According to HSE06, TiRh2Zn in P4/mmm has a c13 of 131.0 GPa, a c33 of 313.3 GPa, a c44 of 89.15 GPa, a Poisson's ratio (Hill) of 0.299, a longitudinal sound speed in the polycrystalline material of 5.871 km/s and a transverse elastic wave velocity in the polycrystal of 3.144 km/s.
At the r²SCAN+D3(BJ) level, CuO2F6 in P-1 (at 1 GPa) (remark: without LO-TO splitting) shows an ω_max(Γ) of 1840 1/cm.
According to GGA-PBEsol, intermetallic Sr2Au3Sn in R-3m has a cell volume per atom of 23.4 Å3/atom.
According to HSE06, SrMgPdGe2 in I-4m2 has a c33 of 142.3 GPa, a c44 of 51.59 GPa, a Poisson's ratio (Hill) of 0.236, a longitudinal sound speed in the polycrystalline material of 4.740 km/s, a transverse elastic wave velocity in the polycrystal of 2.785 km/s and a Debye temperature from elastic constants of 334.1 K.
At the MACE-MPA-0 (machine-learned potential) level, InGaZnO4 in R3m (at 8 GPa) shows a cell volume per atom of 11.6 Å3/atom.
According to LDA, intermetallic NbIr3 in P63/mmc (on the lattice of WIr3) (remark: doubtful) has a density of states within about 0.2 eV of the Fermi energy of 0.351 states/eV per atom.
According to HSE06, Sc4Se3STe2 in C2 (+1% biaxial strain in the (010) plane) has a computed lowest direct bandgap of 1.841 eV, an E_strain of 2.028 meV per atom and a half-trace of the in-plane stress tensor (compression negative) of 1.210 GPa.
According to MACE-MPA-0 (machine-learned potential), La6Al2O in Fm-3m (+1.5% uniaxial strain along [110], other dimensions held) has an E_strain of 1.451 meV per atom and a uniaxial normal stress (compression negative) of 1.079 GPa.
According to GGA-PBEsol, RaNaSF in P4/nmm has a c13 of 29.63 GPa, a c33 of 55.18 GPa, a c44 of 24.05 GPa, a Poisson's ratio (Hill) of 0.279, a longitudinal sound speed in the polycrystalline material of 3.590 km/s and a transverse elastic wave velocity in the polycrystal of 1.988 km/s.
According to HSE06, the potassium indium copper phosphide KIn2Cu3P2 in R-3m (on the lattice of KNa2Cu3P2) has a density of states within about 0.2 eV of the Fermi energy of 0.247 states/eV per atom.
At the HSE06 level, intermetallic Ir2CuZn in P4mm (-1.5% uniaxial strain along [100]) shows a computed bandgap of 0.00 eV.
At the MS-PBEl level, intermetallic Rh3Al in I4/mmm shows an E_f of -0.54 eV per atom.
At the HSE06 level, trirutile MgTa2O6 (+3% biaxial strain in the (001) plane, other dimensions held) shows a computed lowest direct bandgap of 4.239 eV. Measurements on unstrained MgTa2O6 (P42/mnm) find a band gap of 4.28 eV (absorption edge in optical transmission).
At the DD-PBE0 level, BeCd3SeTe3 in Cm shows a computed bandgap of 1.60 eV.
According to LDA, the gallium tin telluride Ga2SnTe in I-42d has a cell volume per atom of 29.1 Å3/atom.
According to PET-MAD-S 1.6 (machine-learned potential), In3P2As in P-3m1 (+1% uniaxial strain along [0001]) has a cell volume per atom of 21.6 Å3/atom.
At the SevenNet-l3i5 (machine-learned potential) level, eta-AuSn4 in Ccce (+0.8% biaxial strain in the (010) plane) shows an E_strain of 0.318 meV per atom and a half-trace of the in-plane stress tensor (compression negative) of 0.233 GPa.
At the PBEsol on HSE06 bands + spin-orbit coupling level, Al3PSb2 in I-4m2 (-4.5% biaxial strain in the (001) plane) shows an electron mobility (directional average, 300 K) of 325.7 cm2/V·s, an average electron mobility in the strained plane at 300 K of 289.9 cm2/V·s, an out-of-plane electron mobility at 300 K under in-plane strain of 397.4 cm2/V·s, a one-third of the trace of the hole mobility tensor at 300 K of 1312 cm2/V·s, an average μh in the strain plane at 300 K of 1550 cm2/V·s and a μp normal to the strained plane at 300 K of 835.0 cm2/V·s.
According to r²SCAN, LiSeSbS in Pm (on the lattice of LiSeAsS) has a density of states within about 0.2 eV of the Fermi energy of 0.034 states/eV per atom.
According to TASK, Zn4Se3Te in P3m1 has a hole effective mass (harmonic mean over directions) of 0.355 mₑ.
At the MACE-MPA-0+D3(BJ) (machine-learned potential) level, KNaAu2S2 in Amm2 shows a B0 of 22 GPa.
According to PET-OMAD-S (machine-learned potential), intermetallic Zr2Ta2Cu in I4/mmm has a cell volume per atom of 18.2 Å3/atom.
According to GGA-PBEsol, rock-salt SnAs in Fm-3m has a density of states within about 0.2 eV of the Fermi energy of 0.313 states/eV per atom, an average vF of 15.09 10⁵ m/s, a G_Hill of 35.98 GPa, a Hill-averaged Young's modulus of 92.84 GPa, a c11 of 162.8 GPa and a c12 of 29.17 GPa.
According to HSE06, GaAl3N3Bi in P3m1 (remark: doubtful: it includes the strain energy of another functional's geometry) has an E_f of -0.91 eV per atom.